| Formula | Space group | System | Method | Remark | Result | lab value |
|---|---|---|---|---|---|---|
| tetragonal GaAgW | P4/nmm | - | r2SCAN | - | theoretical density 12.39 g/cm^3; avg. NN distance rNN 2.717 Å; lattice parameter a 3.221 Å; unit-cell edge length c 9.337 Å; ⟨dNN⟩ (W site, 9-fold coordination) 2.716 Å | - |
| trigonal ZrAuInCl6 | P3m1 | - | r2SCAN | - | theoretical density 3.430 g/cm^3; avg. NN distance rNN 2.495 Å; lattice parameter a 7.464 Å; unit-cell edge length c 6.178 Å; mean In–neighbor distance (12 nearest neighbors) 3.755 Å; mean Au–neighbor distance (12 nearest neighbors) 3.943 Å | - |
| cubic InCu2 | Fd-3m | - | LDA | - | formation enthalpy -0.02 eV per atom | InCu2 (η, P63/mmc): formation enthalpy = -24 kJ/mol |
| tetragonal Na2Rb2SeTe | P4mm | on the lattice of Cs2Na2SeTe | PBEsol | without LO-TO splitting | highest Γ-point phonon frequency 177 cm⁻¹ | - |
| rhombohedral MnCaF6 | R-3m | on the lattice of SrMnF6 | RS-DDH | - | theoretical bandgap energy 6.83 eV | - |
| tetragonal Al5As4Sb | I-4 | - | GFN1-xTB (tight binding) | - | cell volume per atom 22.3 Å³/atom | - |
| KBaGaO3 | C2/m | - | PBEsol | - | mean electronic dielectric constant ε∞ 3.429; long-wavelength index of refraction (isotropic average) 1.852 | - |
| tetragonal RuVNb | I4mm | - | PBEsol+DMFT | - | largest local d moment surviving at long times in the paramagnet 0.264 μB; maximum instantaneous local moment of a d shell 1.863 μB; quasiparticle mass enhancement 1/Z 1.247 | - |
| orthorhombic Ga3Rh6Zr2Hf | Immm | at 2.5 GPa | PBEsol | without LO-TO splitting | highest Γ-point phonon frequency 231 cm⁻¹ | - |
| tetragonal AlTi2W | P42/mmc | - | LDA | - | density of states N(E) averaged over approximately EF ± 0.2 eV 1.502 states/eV per atom | - |
| cubic ZnMg3O4 | P-43m | - | r2SCAN | - | average κL at room temperature 42.26 W m⁻¹ K⁻¹; lattice thermal conductivity (κxx + κyy + κzz)/3 at room temperature with one isotope per element 45.96 W m⁻¹ K⁻¹ | - |
| WMoSn | I4/mmm | at 1.5 GPa | r2SCAN | - | softest optical mode frequency at q = 0 (negative if unstable) 66.36 cm⁻¹ | - |
| monoclinic Gd2Si2O7 (gadolinium disilicate) | C2/m | - | r2SCAN | doubtful | electron effective mass 1.69 mₑ | - |
| orthorhombic PdV | Pmma | +0.75% uniaxial strain along [100] | PBEsol+DMFT | - | largest local d moment surviving at long times in the paramagnet 0.829 μB; maximum instantaneous local moment of a d shell 2.133 μB; quasiparticle mass enhancement 1/Z 1.763 | - |
| ScRhNiZn | F-43m | - | mBEEF | - | cell volume per atom 14.2 Å³/atom | - |
| rhombohedral Bi3Ga2AlRb3H3 | R3 | - | r2SCAN | - | cell volume per atom 28.0 Å³/atom | - |
| HfMoS3Te | P3m1 | +1.6% biaxial strain in the (0001) plane, other dimensions held | rVV10 | - | softest optical mode frequency at q = 0 (negative if unstable) 21.06 cm⁻¹ | - |
| tetragonal Au4Sc | I4/m | - | HSE06 | - | cell volume per atom 17.7 Å³/atom | - |
| orthorhombic Ti3NbN4 | Pmmm | on the lattice of HfTi3N4 | HSE06 | - | density of states N(E) averaged over approximately EF ± 0.2 eV 0.354 states/eV per atom | - |
| Mg3Ru2Ag | P4/mmm | - | LDA (VWN) | - | net magnetization 0.16 μB/atom | - |
| In2SnTe4S | P1 | - | HSE06 | doubtful: it includes the strain energy of another functional's geometry | formation enthalpy -0.28 eV per atom | - |
| beta-trisilicon tetranitride | - | +2.25% shear strain between [0001] and [11-20] | N12-SX | - | theoretical bandgap energy 6.08 eV | unstrained Si3N4 (amorphous): band gap = 5.0 eV (stoichiometric) |
| chalcopyrite silver aluminium diselenide | - | at 1.5 GPa | r2SCAN | - | cell volume per atom 24.0 Å³/atom | AgAlSe2 (I-42d) at ambient pressure: volume = 23.83 Å³/atom (diffraction) |
| orthorhombic Cu2BaGeSe4 | I222 | -0.75% biaxial strain in the (001) plane | r2SCAN+rVV10 | - | theoretical direct band gap 0.225 eV | unstrained Cu2BaGeSe4 (P3121): band gap = 1.88 eV (powder) |
| Rb2ThBr2I4 | C2/m | - | PBEsol | - | formation enthalpy -1.69 eV per atom | - |
| Te3SeO8 | C2 | at 8 GPa | HSE06 | - | softest optical mode frequency at q = 0 (negative if unstable) 66.98 cm⁻¹ | - |
| ZnSiN2 | I-42d | at 15 GPa | r2SCAN | - | cell volume per atom 9.6 Å³/atom | - |
| orthorhombic SnAu2Ba2 | Immm | -3% biaxial strain in the (100) plane | mBEEF | - | density of states N(E) averaged over approximately EF ± 0.2 eV 0.307 states/eV per atom | - |
| hexagonal Nb2HfN3 | P-6m2 | - | LDA | - | density of states N(E) averaged over approximately EF ± 0.4 eV 0.276 states/eV per atom | - |
| CuHg3Al8 | Pm-3m | - | HSE06 | - | maximum phonon frequency at Γ (simulation cell) 331.6 cm⁻¹ | - |
| tetragonal GaCu2Si | P4/mmm | - | r2SCAN | - | density of states N(E) averaged over approximately EF ± 0.2 eV 0.316 states/eV per atom; ħω_p (directional average) 9.249 eV; ħω_p,ab 9.768 eV; ωp ∥ c 8.111 eV; orientation-averaged ρλ product 6.976 10⁻¹⁶ Ω m²; basal-plane ρλ 6.228 10⁻¹⁶ Ω m² | - |
| triclinic PbSnGe2Si8 | P1 | +1.2% biaxial strain in the (010) plane | r2SCAN | - | lattice parameter a 7.027 Å; unit cell dimension b 6.944 Å; unit-cell edge length c 7.056 Å; theoretical density 4.128 g/cm^3; avg. NN distance rNN 2.413 Å; smallest first-neighbour distance of germanium 2.413 Å | - |